DFT results

Compound & Symmetry & System & Functional & Remark & Result & experimental value \\
\hline
rock-salt HfN & - & - & GGA-PBEsol & - & V/N 11 Å³/atom & volume 11.53 Å³/atom (diffraction) \\
Ge1 O4 Zr1 & Pmmm & - & MACE-MPA-0 (machine-learned potential) & without LO-TO splitting & highest phonon wavenumber at q = 0 (without LO–TO splitting) 829 cm-1 & Ge1 O4 Zr1 (I41/a): highest zone-centre phonon 802 cm⁻¹ (powder, Raman spectroscopy) \\
C1 O4 Si1 & Cmmm & - & MACE-MPA-0 (machine-learned potential) & doubtful: it relaxed to a cell whose proportions differ from the given one's by over 8% & ΔE$_f$ -1.1 eV per atom & - \\
B2 Co3 Gd1 & P6/mmm & +3% uniaxial strain along [0001] & SevenNet-l3i5 (machine-learned potential) & - & V/N 11 Å³/atom & unstrained B2 Co3 Gd1 (P6/mmm): volume 11.15 Å³/atom (diffraction) \\
C1 N2 Ti3 & P$\bar{3}$m1 & +1.5% biaxial strain in the (0001) plane & CHGNet 0.3.0 (machine-learned potential) & - & V/N 10 Å³/atom & - \\
β-NaFeO2-type ZnGeN$_2$ & - & -0.5% biaxial strain in the (001) plane & GGA-PBE & - & V/N 12 Å³/atom & unstrained ZnGeN2 (Pna21): volume 11.40 Å³/atom (diffraction) \\
Ag2 Ni1 Sn1 & F$\bar{4}$3m & -1.5% uniaxial strain along [001], other dimensions held & PET-MAD-S 1.6 (machine-learned potential) & - & E$_{strain}$ 1.359 meV per atom; stress along the uniaxial loading direction (positive for tension) -1.801 GPa & - \\
GeSi2 & Imm2 & - & HSE06@PBE & - & calculated direct band gap 1.641 eV & - \\
In5GaPAs5 & P3m1 & +1.5% biaxial strain in the (0001) plane, other dimensions held & GGA-PBEsol & - & mean nearest-neighbor separation 2.591 Å; distance from phosphorus to the closest atom in its first coordination shell 2.559 Å; maximum distance from P to its first-shell neighbors 2.606 Å & - \\
Co4 Mn1 P4 W3 & Pm & -0.8% biaxial strain in the (010) plane & MACE-MPA-0 (machine-learned potential) & - & V/N 12 Å³/atom & - \\
Ni3 O8 Sr2 Y1 & P4/mmm & - & PBE+U & - & total magnetic moment per atom 0.2 μB per atom & - \\
zinc-blende SiGe & F-43m & +2.4% biaxial strain in the (110) plane, other dimensions held & Tersoff (force field) & - & minimum optical phonon frequency ω$_{min}$ at the Γ point (imaginary modes negative) 414.1 cm-1 & - \\
Ca1 F2 & Fm$\bar{3}$m & +2% biaxial strain in the (001) plane, other dimensions held & GGA-PBE & - & minimum optical phonon frequency ω$_{min}$ at the Γ point (imaginary modes negative) 203.1 cm-1 & - \\
Bi1 Co1 Mg2 O6 & Cmcm & - & PBE+U & - & V/N 13 Å³/atom & - \\
N2 O3 Zr3 & Cmcm & +1.2% biaxial strain in the (001) plane & GGA-PBE & - & a-axis lattice constant 4.111 Å; cell parameter along the b axis 10.82 Å; length of lattice vector c 10.62 Å; density ρ 4.918 g/cm3; mean nearest-neighbor separation 2.138 Å; distance from oxygen to the closest atom in its first coordination shell 2.122 Å & - \\
Ge1 Mg1 N2 & P3m1 & -0.5% biaxial strain in the (0001) plane & GGA-PBE & doubtful: the gap is so narrow that the bands may be crossed or inverted & calculated direct band gap 0.095 eV & Ge1 Mg1 N2 (Pna21): band gap 4.28 eV (film, optical transmittance) \\
C1 N5 Ti6 & C2/m & -1% biaxial strain in the (100) plane & r²SCAN & - & density of electronic states g(E) within roughly 0.4 eV on either side of the Fermi level 0.349 states/eV per atom; E$_{strain}$ 3.843 meV per atom; average in-plane normal stress (+ tensile, − compressive) -6.219 GPa & - \\
olivine-type Mg$_2$SnS$_4$ & - & +2.4% uniaxial strain along [010] & HSE06@PBE & - & calculated electronic band gap 3.1 eV & unstrained Mg2SnS4 (orthorhombic, Pnma): band gap 2.05 eV (approximate) \\
Cu2GaAlS4 & I-4 & - & PET-OMat-S+D3(BJ) (machine-learned potential) & - & V/N 18 Å³/atom & - \\
chalcopyrite CdSiAs$_2$ & I$\bar{4}$2d & - & r²SCAN & - & density ρ 5.029 g/cm3; mean nearest-neighbor separation 2.437 Å; a-axis lattice constant 5.920 Å; length of lattice vector c 10.94 Å; mean distance d$_{avg}$ of the 4 nearest atoms from the Cd site 2.650 Å & density 5.117 g/cm³ (chalcopyrite, X-ray), a = 5.884, c = 10.882 Å (chalcopyrite, 298 K) \\
Br12 Cs4 Nb1 Tl1 & R$\bar{3}$m & - & GGA-PBE & - & calculated direct band gap 0.659 eV & - \\
Cr2 Ni1 O4 & Fd$\bar{3}$m & +4.5% biaxial strain in the (001) plane, other dimensions held & r²SCAN & - & mean nearest-neighbor separation 2.025 Å; distance from nickel to the closest atom in its first coordination shell 2.040 Å; maximum distance from Ni to its first-shell neighbors 2.040 Å & - \\
Ag1 Cu1 Ge1 S3 & Cm & - & SevenNet-l3i5 (machine-learned potential) & without LO-TO splitting & highest phonon wavenumber at q = 0 (without LO–TO splitting) 367 cm-1 & - \\
spinel Y2CdS4 & Fd-3m & +3% biaxial strain in the (001) plane, other dimensions held & r²SCAN & - & mean nearest-neighbor separation 2.677 Å; distance from sulfur to the closest atom in its first coordination shell 2.642 Å; maximum distance from S to its first-shell neighbors 2.789 Å & - \\
zinc-blende CdTe & F-43m & - & GGA-PBEsol & - & V/N 34 Å³/atom & volume 34.01 Å³/atom (diffraction) \\
MgMnCo2Ag2 & P21/m & -0.75% uniaxial strain along [001] & GGA-PBEsol & - & total magnetic moment per atom 0.8 μB per atom & - \\
BN & P-6m2 & - & DFT-LDA & doubtful: the k-points may have missed a band edge, or a crossing of bands & conduction-band effective mass 0.78 m_e & - \\
Ge2 N8 Si3 Sn1 & Pm & - & optB88-vdW & doubtful: it includes the strain energy of another functional's geometry & ΔE$_f$ -0.6 eV per atom & - \\
Al1 N3 Nb1 Zr1 & I4mm & on the lattice of NbZrCrN3 & r²SCAN & - & density of electronic states g(E) within roughly 0.4 eV on either side of the Fermi level 0.280 states/eV per atom & - \\
Cu1 O4 Sn2 Zn1 & P4mm & at 0.5 GPa & r²SCAN+D3(BJ) & - & V/N 14 Å³/atom & - \\
Co1 Pt1 Si4 & R$\bar{3}$m & - & MACE-MPA-0 (machine-learned potential) & - & minimum optical phonon frequency ω$_{min}$ at the Γ point (imaginary modes negative) 77.42 cm-1 & - \\
O2 W1 & - & 2D sheet & HSEsol & - & calculated direct band gap 2.714 eV & - \\